DFT results

According to HSEsol, LiRhSi2 [P21/m] (on the lattice of MgRhSi2) has a calculated bandgap of 0.00 eV.
At the DFT-PBEsol level, tellurium [Pm$\bar{3}$m] (at p = 3 GPa) shows a V/N of 29.9 Å3/atom. Experimentally, Te (P3121) at ambient pressure has a volume of 33.99 Å³/atom (diffraction).
According to PET-OMAD-S (machine-learned potential), V5W3 [P4/mmm] has a C$_{44}$ of 27.80 GPa, a ν$_{VRH}$ of 0.408, a longitudinal wave velocity of the polycrystalline aggregate of 4.716 km/s, a polycrystalline transverse sound velocity of 1.859 km/s and an elastic Debye temperature θ$_{D}$ of 260.7 K.
According to rVV10, Pb$_{4}$H$_{6}$Cl$_{10}$Si$_{4}$ [P$\bar{1}$] (at p = 4.5 GPa) has a softest optical mode frequency at q = 0 (negative if unstable) of 24.42 cm^-1.